Simulation summary

At the r2SCAN level, tetragonal Cr2NbO3 (P4/mmm) shows a magnetic moment of 0.0 μB/atom.

According to r2SCAN, CaF2-type cobalt disilicide has a formation energy of -0.4 eV/atom. As measured, CoSi2 (Fm-3m) has a formation enthalpy of -24.6 kcal/mol, or -0.356 eV/atom (298 K).

According to r2SCAN, the point defect He_{i} in rhombohedral Sc6Ni15Si7 (R-3m) has a binding energy of one added He atom of -1.70 eV, a volume that one added He atom takes up of 2.5 Å³ and a change of the cell's net moment with one He atom added of 0.00 μB.

According to PBEsol, Hf3GeB4 (P-6m2) has a density of 11.36 g/cm³, an energy above competing phases of 36 meV/atom and a states at Fermi level of 0.19 per eV per atom.

At the r2SCAN level, cubic TlSrHfSbO6 (F-43m) shows a density of 8.48 g/cm³, an energy above competing phases of 53 meV/atom and a cohesive energy of 5.46 eV/atom.

According to r2SCAN, Th8C7O (Fm-3m) has a magnetic moment of 0.0 μB/atom.

At the r2SCAN level, the (0001) facet of hexagonal SnGeTeSe (P6_3mc) shows a surface energy of 0.0 J/m2.

At the r2SCAN level, the (100) facet of triclinic Bi8Ti16O43 (P1) shows a surface energy of 0.8 J/m2.

According to r2SCAN+rVV10, Sc4BiAs3 (Pm-3m) has a formation energy of -1.3 eV/atom.

At the r2SCAN level, cubic Ni6GaGe (Fm-3m) shows a volume of 11 Å³/atom.

At the r2SCAN level, the (010) surface of Hf4NiAg2Te (Cmcm) (slab: large) shows an adsorption energy of H by r2SCAN of -0.29 eV, an adsorption energy of Cl by r2SCAN of -1.16 eV and an adsorption energy of H less that of Cl by r2SCAN of 0.86 eV.

According to r2SCAN, half-Heusler HfRhAs has a formation energy of -1.1 eV/atom.

At the r2SCAN level, hexagonal ScGeV2N2 (P6_3/mmc) shows a magnetic moment of 0.0 μB/atom.

At the r2SCAN level, the (110) surface of ZrOsIrAl (F-43m) shows a work function of 4.4 eV.

According to r2SCANh, triclinic Ge6Si6PS26 (P1) has a formation energy of -0.5 eV/atom.

At the r2SCAN+rVV10 level, monoclinic Cu2SiS3 (Cc) shows a magnetic moment of 0.0 μB/atom.

At the a learned potential, on a structure that the potential relaxed and DFT didn't level, triclinic SrBi8O13 (P1) shows a volume by a learned potential, on a structure that it relaxed and DFT didn't of 17.91 Å³ per atom, a formation energy by a learned potential, on a structure that it relaxed and DFT didn't of -1.336 eV per atom and an energy above rivals by a learned potential, on a structure that it relaxed and DFT didn't of 50 meV per atom.

At the HSE06 level, BaZn2P2 (I4/mmm) shows a calculated band gap of 0.5 eV.

According to r2SCAN+rVV10, Ruddlesden-Popper strontium orthotitanate (I4/mmm) has a formation energy of -3.4 eV/atom. Experiment gives it a formation enthalpy of -2288 kJ/mol (298 K, Kubaschewski's thermochemical tables).

According to r2SCAN, monoclinic ScHf7N10 (Pm) has a volume of 13 Å³/atom.

At the r2SCAN level, tetragonal Ni5AlSe (P4/mmm) shows a shear modulus of 64 GPa and a Young's modulus of 171 GPa.

At the r2SCAN+rVV10 level, tetragonal K2Ca4AuSnSb2 (I4/mmm) shows a density of 4.03 g/cm³, an energy above competing phases of 55 meV/atom, a cohesive energy of 3.21 eV/atom and a states at Fermi level of 0.14 per eV per atom.

According to r2SCAN, orthorhombic HfZr2CTe (Cmcm) has a bulk modulus of 131 GPa.

According to r2SCAN, LuIn(BO3)2 (R-3) has a volume of 11 Å³/atom.